Task: estimate the DFT-PBEsol result for BaZrO3 (I4/mcm).
Answer: mean electron effective mass 0.50 electron masses

Task: estimate the DFT-PBE result for the epsilon-TaN (10-10) surface (No. 189) (16.6 Å thick layer).
Answer: density of states within about 0.2 eV of the Fermi level 0.252 states/eV per atom

Task: estimate the DFT (LDA) result for In2TeSe (No. 12).
Answer: mean electron effective mass 0.15 electron masses

Q: What does SevenNet-0 (machine-learned potential) give for PdSe2 (No. 205)?
A: The volume is 20.3 Å³ per atom.
In the lab, PdSe2 (Pbca) shows a volume of 21.20 Å³/atom (diffraction).

Task: estimate the DFT-PBEsol result for the WMo (010) surface (No. 67) (6.7 Å thick layer).
Answer: surface energy 3.40 J/m²

Q: What does r2SCAN+D3(BJ) give for an atomically thin sheet of HfSSe (No. 8) (2-layer slab)?
A: The ionization potential is 6.13 eV.

Task: estimate the DFT-PBE result for the neutral V_Zr defect (site 5 of 5) in ScZr (No. 156) (simulation box of 40 atoms).
Answer: density of states within about 0.4 eV of the Fermi level 1.450 states/eV per atom

Q: What does DFT (LDA) give for the (110) surface of HfSnS4 (Imma) (10.3 Å film)?
A: The electron affinity is 5.35 eV.

Q: What does DFT-PBE give for the neutral V_Mo defect in TiMo2CrB4 (No. 38) (simulation box of 24 atoms)?
A: The density of states within about 0.4 eV of the Fermi level is 0.468 states/eV per atom.

Q: What does DFT-PBE give for PdAu (No. 129)?
A: The lattice constant a is 2.870 Å, the lattice constant c is 8.070 Å, the density is 15.16 g/cm³, the mean distance to the nearest neighbour is 2.822 Å and the shortest distance between two atoms is 2.788 Å.

Q: What does PET-OMat-S+D3(BJ) (machine-learned potential) give for Ga2SeS (No. 187)?
A: The formation energy is -0.63 eV per atom.

Q: What does DFT-PBEsol give for the Al_Si defect in GeSiN2O (No. 4) (1/6 substitution)?
A: The lattice constant a is 5.410 Å, the lattice constant b is 5.029 Å, the lattice constant c is 5.434 Å, the mean distance from the doped site to its 4 nearest neighbours is 1.819 Å and the change in volume per atom is 2.248 %.

Q: What does DFT-PBEsol give for SiC3 (No. 115)?
A: The shear modulus (Hill average) is 264.0 GPa, the Young's modulus (Hill average) is 607.2 GPa, the Poisson's ratio (Hill average) is 0.150, the longitudinal speed of sound in a polycrystal is 13.84 km/s, the transverse speed of sound in a polycrystal is 8.878 km/s and the elastic Debye temperature is 1455 K.

Task: estimate the DFT-PBEsol result for the CaSrO4 (100) surface (No. 97) (7.3 Å thick layer).
Answer: electron affinity 1.29 eV

Task: estimate the PET-MAD-S 1.6 (machine-learned potential) result for the HfO2 (010) surface (No. 18) (5.1 Å thick layer).
Answer: surface energy 2.81 J/m²

Task: estimate the DFT (r2SCAN) result for the neutral Ti_Al defect (next to 8 Al, 2 Mo and 2 Ti) in Ti3MoAl8 (No. 38) (simulation box of 36 atoms).
Answer: mean outward shift of the defect site's first shell of neighbours 0.003 Å and largest shift of a host atom 0.137 Å

Q: What does DFT (LDA) give for an atomically thin sheet of In4Te2SeS (No. 6) (layer count 1)?
A: The electron affinity is 4.56 eV.

Q: What does DFT-PBE give for an atomically thin sheet of Ta2Mo2O11 (No. 166) (2-layer slab)?
A: The electron affinity is 5.99 eV.

Task: estimate the PET-OMat-S (machine-learned potential) result for the body-centered cubic Ta (111) surface (7.6 Å thick layer).
Answer: surface energy 2.54 J/m²
As measured, Ta (Im-3m) has a mean surface energy of 2.5 J/m² (solid-vapor, at the melting point).

Q: What does DFT-PBEsol give for P substituting for C in Ti3C2F (P-4m2) (1 in 8)?
A: The lattice constant c is 7.945 Å, the mean distance from the doped site to its 6 nearest neighbours is 2.376 Å and the change in volume per atom is 2.941 %.

Q: What does DFT-PBE give for Al6As2PSb3 (No. 157)?
A: The volume is 26.2 Å³ per atom.

Task: estimate the DFT-PBE result for the tetragonal ZrO2 (100) surface (5.4 Å thick layer).
Answer: theoretical band gap 2.60 eV
Experiment gives bulk ZrO2 (tetragonal, P42/nmc) a band gap of 5.8 eV.

Q: What does PBE+D2 give for In3Ga2AlP6 (P3m1)?
A: The theoretical widest gap near the Fermi level is 0.805 eV and the theoretical gap between filled and empty levels is 0.805 eV.

Task: estimate the DFT-PBE result for the theta-Al2O3 (001) surface (22.0 Å thick layer).
Answer: ionization potential 6.55 eV